tetragonal Sr$_{2}$GaTaO$_{6}$ (I4/m); PBE; calculated band gap E$_{g}$ 4.15 eV
wurtzite ZnO (P63mc), at 2 GPa; PBEsol; relative volume change -1.309 %
monoclinic Co$_{2}$GeSi (P2$_{1}$), +0.75% [010]/[001] shear strain; MACE-MPA-0 (machine-learned potential); E(ε) − E(0) 0.225 meV/atom; τ$_{shear}$ 0.830 GPa
tetragonal In$_{2}$GaAlN$_{4}$ (I$\bar{4}$2m); PBE; calculated band gap E$_{g}$ 0.65 eV
cubic HfZr$_{3}$Se$_{8}$ (P$\bar{4}$3m); LDA; V/N 22.7 Å³/atom
monoclinic VSeO$_{4}$ (P2$_{1}$/c), collinear AFM, moments changing sign from one (010) plane to the next; PBE0; calculated minimum vertical band gap 4.237 eV; largest single-site spin moment (m$_{max}$) 1.038 Bohr magnetons
NbWS2Se2, sheet, +1.5% biaxial strain in its plane; PBEsol; average distance from each atom to its closest neighbor 2.459 Å; thickness between the outermost atoms 3.206 Å; shortest W–neighbor distance in the first coordination shell 2.403 Å; first-shell W bond distance (max.) 2.549 Å
Hf2ZrVTe8 (P-3m1); HSE06; largest single-site spin moment (m$_{max}$) 1.879 Bohr magnetons
Zr2N2ClBr, sheet; r2SCAN; calculated band gap E$_{g}$ 2.09 eV
NbWTe4 (P-6m2); rev-vdW-DF2; density of states within about 0.2 eV of the Fermi energy 0.572 states/eV per atom
rhombohedral La$_{4}$Mn$_{3}$O$_{12}$ (R$\bar{3}$); r2SCAN; largest single-site spin moment (m$_{max}$) 2.840 Bohr magnetons
hexagonal ScPbPBr$_{2}$ (P$\bar{6}$m2), pressure: 1.5 GPa; r²SCAN+rVV10; V/N 33.6 Å³/atom
triclinic Ag$_{2}$PbP$_{2}$O$_{7}$ (P$\bar{1}$), [100] axis strained uniaxially by -3%; PBEsol; calculated band gap E$_{g}$ 2.04 eV
KBiHf2O6 (C2/m); PBE; unit-cell edge length a 11.87 Å; b lattice parameter 5.756 Å; unit cell dimension c 5.934 Å; crystal density 6.259 g/cm3; average distance from each atom to its closest neighbor 2.102 Å; conventional-cell β 113.4 degrees
tetragonal Pb$_{3}$Hf$_{2}$TiO$_{9}$ (P4/mmm); SevenNet-l3i5 (machine-learned potential); V/N 13.8 Å³/atom
hexagonal Hf$_{4}$VN$_{3}$ (P6$_{3}$/mmc); PBEsol; E$_{form}$ -1.40 eV/atom
hexagonal Li$_{6}$PAs (P$\bar{6}$m2), (10$\bar{1}$0)-plane biaxial strain: +4.5%, cell clamped out of plane; optB86b-vdW; calculated minimum vertical band gap 1.559 eV
rhombohedral Ge$_{3}$Si$_{7}$ (R3m), -1% (0001) biaxial strain; PET-OMAD-S (machine-learned potential); E(ε) − E(0) 2.388 meV/atom; average in-plane normal stress (+ tensile, − compressive) -1.860 GPa
trigonal Al$_{2}$AsSb (P3m1); PBE+D2; CBM effective mass 0.10 m₀
TaNbC2 (P4/mmm); PBE; density of states within about 0.2 eV of the Fermi energy 0.338 states/eV per atom; average band velocity magnitude at E$_{F}$ 8.484 10⁵ m/s; orientationally averaged unscreened plasma frequency 7.658 eV; bare in-plane plasma frequency ω$_{p}$,ab 7.619 eV; unscreened plasma frequency along c 7.736 eV; orientation-averaged ρλ product 7.274 10⁻¹⁶ Ω m²
orthorhombic Na$_{2}$CrFeO$_{4}$ (Imma); r2SCAN; largest single-site spin moment (m$_{max}$) 4.100 Bohr magnetons
In6PAs5 (Cm); MACE-MPA-0 (machine-learned potential); G$_{H}$ 21.82 GPa; aggregate Young's modulus Y (VRH) 57.86 GPa; polycrystalline Poisson's ratio ν (Hill average) 0.326; empirically predicted hardness H$_{V}$ 3.295 GPa; longitudinal sound velocity v$_{l}$ (polycrystalline) 4.032 km/s; transverse sound velocity v$_{t}$ of the polycrystalline aggregate 2.049 km/s
orthorhombic Sr$_{2}$HfTiO$_{6}$ (Amm2), -3% (001) biaxial strain; SevenNet-0 (machine-learned potential); E(ε) − E(0) 23.82 meV/atom; average in-plane normal stress (+ tensile, − compressive) -9.809 GPa
delta-Ni$_{2}$Al$_{3}$; PBE; E$_{form}$ -0.62 eV/atom [lab value: formation enthalpy -282.6 kJ/mol (δ)]
rhombohedral SrHfO$_{3}$ (R3m); LAK (remark: doubtful); calculated minimum vertical band gap 4.897 eV [lab value: SrHfO3 (Pnma): band gap 6.1 eV (film, spectroscopic ellipsometry)]
tetragonal La$_{2}$RuAlO$_{6}$ (P4/mmm); RPBE; density of states within about 0.2 eV of the Fermi energy 0.297 states/eV per atom; spin polarisation in the vicinity of the Fermi level -24.15 %
AgBr, sheet; HSE06; VBM depth below vacuum 7.16 eV
PtNiGeSi (Pmn21); rev-vdW-DF2; DOS at E$_{F}$ 0.310 states/eV per atom
tetragonal FeTe; LDA (remark: doubtful: the cells may be in different spin or electronic states, so their differences needn't come from the stated change); second-order elastic constant C$_{44}$ 34.48 GPa
orthorhombic TaNb$_{3}$As$_{2}$Bi$_{2}$ (Pmm2); PBEsol; first-shell Nb bond distance (max.) 2.848 Å
orthorhombic Sr$_{2}$HfZrO$_{6}$ (Amm2); SevenNet-l3i5 (machine-learned potential); V/N 14.5 Å³/atom
Rb2TeO3 (C2/m), +1% biaxial strain in the (010) plane; PET-OMAD-S (machine-learned potential); V/N 23.7 Å³/atom [lab value: unstrained Rb2TeO3 (C2/m): volume 22.73 Å³/atom (diffraction)]